Ba4CaGd3Y4O15 (#6) | HSE | calculated band gap E_g: 1.41 eV
Ti2WO6 (#136) | r²SCAN+U | calculated band gap E_g: 0.89 eV
Ta3Ni4 (#139) | r²SCAN | calculated band gap E_g: 0.00 eV
ZnCO3·5H2O (#14) | HSE | calculated band gap E_g: 6.31 eV
Y8MnFe4Sc2GaO24 (#14) | HSE | calculated band gap E_g: 2.37 eV
SrCa2Be6Al3P9 (P63) | HSE | calculated band gap E_g: 1.01 eV
calcium fluoride (CaF2) (#189) | an optimally tuned hybrid | calculated band gap E_g: 12.42 eV; vs experiment: CaF2 (Fm-3m): band gap 12.0 eV
Li5Cu14Au4As2Cl3 (P4/mmm) | HSE | calculated band gap E_g: 0.00 eV
Pt3Zn5Sn2 (P63/mmc) | r²SCAN | calculated band gap E_g: 0.00 eV
Co6Ag3C (Fmmm) | r²SCAN | calculated band gap E_g: 0.00 eV
Mg2Ta2O5 (#12) | r²SCAN | calculated band gap E_g: 0.52 eV
bismuth(III) oxide (Bi2O3) (#164) | HSE | calculated band gap E_g: 1.98 eV; vs experiment: Bi2O3 (α, monoclinic, P21/c): band gap 2.85 eV